| formula | symmetry | system | theory | remark | result | expt. |
|---|---|---|---|---|---|---|
| 8H-SiC | - | (0001) plane strained biaxially by +1.5% | HSE06@PBE | - | calculated min. direct gap 3.886 eV | unstrained SiC (cubic, F-43m): smallest direct gap 6.0 eV (300 K) |
| Pd3Ca2Ba2HgO8 | No. 123 | - | revPBE | - | calculated energy gap 0.00 eV | - |
| NiCoW4 | No. 166 | under an applied pressure of 9 GPa | GGA-PBEsol | - | electronic DOS in a window of about ±0.2 eV centered on the Fermi energy 1.090 states/eV per atom; spin polarization around the Fermi energy -4.27 %; largest atomic spin magnetic moment 0.505 Bohr magnetons | - |
| bcc Fe | - | - | DFT-LDA | - | volume 10.5 Å³/atom | volume 11.76 Å³/atom (298 K, diffraction) |
| Co | No. 225 | spin-unpolarized | r²SCAN | - | electronic DOS in a window of about ±0.4 eV centered on the Fermi energy 2.056 states/eV per atom | - |
| IrRuNa4O6 | No. 5 | under an applied pressure of 6 GPa | vdW-DF-cx | - | largest atomic spin magnetic moment 1.429 Bohr magnetons | - |
| MgHgSeTe | No. 123 | - | GGA-PBEsol | - | calculated density 7.334 g cm⁻³; mean distance to the closest neighbouring atom 2.879 Å; lattice parameter a 4.071 Å; length of lattice vector c 5.894 Å; mean Mg-site bond distance (CN = 6) 2.902 Å | - |
| ZrMo2Se6 | - | 2D slab, at the lattice parameters of Hf2ZrSe6 | GGA-PBEsol | - | total DOS at the Fermi energy 0.390 states/eV per atom | - |
| AlSi2NbO8 | I-4m2 | - | MACE-MPA-0+D3(BJ) (machine-learned potential) | - | elastic constant C44 8.64 GPa; isotropic Poisson ratio (VRH) 0.435 | - |
| MnSe | No. 194 | - | rSCAN | - | largest atomic spin magnetic moment 4.084 Bohr magnetons | - |
| alpha-KHF2 | I4/mcm | -1.5% uniaxial strain along [100] | MACE-MPA-0 (machine-learned potential) | - | volume 14.3 Å³/atom | unstrained KHF2 (I4/mcm): volume 13.68 Å³/atom (diffraction) |
| GaAl5Sb3As3 | Pm | +1% uniaxial strain along [001] | PET-MAD-S 1.6+D3(BJ) (machine-learned potential) | - | volume 25.8 Å³/atom | - |
| Ga2S3 | R-3c | - | r²SCAN | - | volume 18.2 Å³/atom | Ga2S3 (Cc): volume 21.34 Å³/atom (294 K, diffraction) |
| NiCoCaAs2 | No. 119 | (110) plane strained biaxially by +1% | GGA-PBEsol | - | net magnetization 0.17 μB per atom | - |
| AlLiO2 | No. 92 | (001) plane strained biaxially by -0.5% | GGA-PBE | - | direction-averaged hole mass m_h (harmonic mean) 2.485 m₀ | - |
| Na2H2OS | No. 6 | -0.8% axial strain in the [001] direction | DFT-LDA | - | volume 12.9 Å³/atom | - |
| FeSi-type PtAl | - | - | LAK | doubtful: it includes the strain energy of another functional's geometry | formation enthalpy -1.09 eV atom⁻¹ | formation enthalpy -199.9 kJ/mol (quoted from the de Boer and Pretorius compilations) |
| ScCuSe2 | No. 122 | - | GGA-PBE | doubtful | direction-averaged hole mass m_h (harmonic mean) 1.629 m₀ | - |
| Ag2SrSi2 | No. 139 | - | PET-OMAD-S (machine-learned potential) | - | formation enthalpy -0.35 eV atom⁻¹ | - |
| MnTe | No. 225 | - | DFT-LDA | doubtful | electronic DOS in a window of about ±0.2 eV centered on the Fermi energy 0.875 states/eV per atom | - |
| PbSi9 | No. 82 | sheared by +5.4% between the [110] and [001] axes | GFN1-xTB (tight binding) | - | strain energy E_s 10.70 meV per atom; shear stress τ 2.699 GPa | - |
| WVO4 | No. 31 | at the lattice parameters of NbWO4 | GGA-PBE | - | net magnetization 0.35 μB per atom | - |
| BiRbO3 | No. 221 | - | PET-OMat-S (machine-learned potential) | - | incompressibility 82 GPa | - |
| Li6PBi | No. 187 | (0001) plane strained biaxially by -0.75% | GGA-PBEsol | - | strain energy E_s 0.628 meV per atom; half-trace of the in-plane stress tensor (compression negative) -0.777 GPa | - |